Simulation summary

Within DFT-LDA, C15 Co$_{2}$Zr (#227) is found to have a net magnetization of 0.00 Bohr magnetons per atom.

Within r2SCANh, Fe$_{2}$Se$_{3}$O$_{9}$ (#176) (remark: in its own antiferromagnetic order) is found to have a net magnetization of 0.00 Bohr magnetons per atom.

rutile NiF2 (P42/mnm) was studied in HSE06+D3 (remark: D3 may have made this false; in its own antiferromagnetic order), where its net magnetization equals 0.00 Bohr magnetons per atom.

cohenite (Fe$_{3}$C) was studied in r2SCAN+D3, where its net magnetization equals 1.73 Bohr magnetons per atom. In experiments on it, the saturation moment per atom is 1.2 μB (cementite, 291 K, average per Fe atom at 18 C).

Within B3LYP, Heusler MnRh$_{2}$Ge is found to have a net magnetization of 1.26 Bohr magnetons per atom. In experiments on it, the saturation moment per atom is 1.07 μB (L2_1).

spinel V$_{2}$CuS$_{4}$ was studied in r2SCANh, where its net magnetization equals 0.43 Bohr magnetons per atom.

Within PBE+U, cubanite (CuFe2S3) (Pnma) (remark: in its own antiferromagnetic order) is found to have a net magnetization of 0.00 Bohr magnetons per atom.

hexagonal Laves phase Fe$_{2}$Ta was studied in HSE06+D3, where its net magnetization equals 1.62 Bohr magnetons per atom.

Within GGA-PBEsol, marcasite FeTe$_{2}$ (#58) is found to have a net magnetization of 0.00 Bohr magnetons per atom.

Within r2SCAN+U, BaGd2CuO5 (Pnma) (remark: in its own antiferromagnetic order) is found to have a net magnetization of 0.00 Bohr magnetons per atom.

Within r2SCAN+rVV10, spinel Cr$_{2}$HgSe$_{4}$ is found to have a net magnetization of 0.86 Bohr magnetons per atom. Experiment gives Cr2HgSe4 (Fd-3m) a saturation moment per atom of 0.771 μB (spinel, 4 K).

Within revPBE, Fe$_{2}$LuO$_{4}$ (#166) (remark: in its own antiferromagnetic order) is found to have a net magnetization of 0.00 Bohr magnetons per atom. Experiment gives it a net moment of 0.414 μB/atom (a saturated moment, from the magnetisation).

Within vdW-DF3-opt2, C15 ZrMo2 (Fd-3m) is found to have a net magnetization of 0.00 Bohr magnetons per atom.

C14 Os$_{2}$La was studied in vdW-DF-cx, where its net magnetization equals 0.00 Bohr magnetons per atom.

inverse spinel Fe$_{2}$CuO$_{4}$ (#74) was studied in GGA-PBEsol, where its net magnetization equals 0.12 Bohr magnetons per atom. In the lab, Fe2CuO4 (inverse spinel, Fd-3m) shows a saturation moment per atom of 0.186 μB.

Within r2SCAN+rVV10, filled skutterudite Ru$_{4}$LaP$_{12}$ is found to have a net magnetization of 0.00 Bohr magnetons per atom.